DFT results

When S2Sb2Te (R-3m) is calculated with HSE, the calculated band gap is 1.14 eV.

When SnGeNb2(PO4)6 (R3) is calculated with r2SCANh, the calculated band gap is 4.68 eV.

When BaCu3Se3 (C2/m) is calculated with HSE, the calculated band gap is 0.00 eV.

When CdMgO4Zn2 (I-42m) is calculated with HSE, the calculated band gap is 2.48 eV.

When Bi2Pb4S7 (Cmcm) is calculated with HSE, the calculated band gap is 1.08 eV.

When N5Y4Zr (I4/m) is calculated with DFT-LDA, the calculated band gap is 0.00 eV.

We ran HSE on CaCdSe2 (P-4m2) and found that its calculated band gap is 2.57 eV.

When AgKPS3 (C2/m) is calculated with HSE, the calculated band gap is 2.55 eV.

We ran HSE on BiMgO3 (P2_1/c) and found that its calculated band gap is 2.37 eV.

We ran DD-RSH-CAM with spin-orbit coupling on chalcopyrite AgGaTe2 and found that its calculated band gap is 1.31 eV. Experiment gives AgGaTe2 (I-42d) a band gap of 1.32 eV.

We ran HSEsol on CdMg15S8Te8 (C2) and found that its calculated band gap is 3.18 eV.

We ran HSE on BaCa2Ga6O12 (P-6) and found that its calculated band gap is 4.90 eV.

We ran HSE on Al2Cr3CuS8 (R3m) and found that its calculated band gap is 2.08 eV.

We ran HSE on BaGaN (C2/m) and found that its calculated band gap is 0.00 eV.

We ran HSE on scheelite-type CaMoO4 and found that its calculated band gap is 4.86 eV. As measured, it has a band gap of 3.87 eV (powder, optical band gap).

When chalcopyrite AgInSe2 (I-42d) is calculated with an optimally tuned hybrid with spin-orbit coupling, the calculated band gap is 1.15 eV. As measured, AgInSe2 (I-42d) has a band gap of 1.2 eV (chalcopyrite, direct).

When Ba6In4La2O15 (Cc) is calculated with DD-RSH-CAM with spin-orbit coupling, the calculated band gap is 5.19 eV.

When S2Ti (R-3m) is calculated with HSE06+D3, the calculated band gap is 0.42 eV. As measured, S2Ti (P-3m1) has a band gap of 0.3 eV (give or take 0.1, an indirect gap, at an unstated temperature, by angle-resolved photoemission, on a nearly stoichiometric sample).

When CdHgMg2S4 (I-42m) is calculated with r2SCAN+rVV10, the calculated band gap is 2.02 eV.

When BaLu2O4 (Pnma) is calculated with HSE, the calculated band gap is 4.70 eV.

When Pr2CoSn4 (Amm2) is calculated with r2SCAN+rVV10 (remark: 4f levels left out), the calculated band gap is 0.00 eV.

When Ag8FeHg8Sb7Se16 (P1) is calculated with r2SCAN+rVV10, the calculated band gap is 0.00 eV.

We ran r2SCANh on Ca7MgO48Si8Te8 (P312) and found that its calculated band gap is 5.34 eV.

We ran HSE on Mo12O48Sc7Tc (P1) and found that its calculated band gap is 1.34 eV.

When Hf7O16Si (Pc) is calculated with HSE, the calculated band gap is 6.24 eV.

When SrGaAsO (P63mc) is calculated with r2SCAN+rVV10, the calculated band gap is 1.82 eV.

When O2Sr (I4/mmm) is calculated with HSE, the calculated band gap is 4.59 eV.

We ran HSE on GaO6SbSn (P4_2nm) and found that its calculated band gap is 3.03 eV.

We ran DD-r2SCANH with spin-orbit coupling on Ag2CdS3SeSn (Pc) and found that its calculated band gap is 1.61 eV.

We ran DD-r2SCANH on NaDyS2 (R-3m) (remark: 4f levels left out) and found that its calculated band gap is 3.83 eV.

When Li3BiSiO5 (Pna21) is calculated with DD-r2SCANH with spin-orbit coupling, the calculated band gap is 5.08 eV.

When Ca6O8Ti (Fm-3m) is calculated with PBE0, the calculated band gap is 6.01 eV.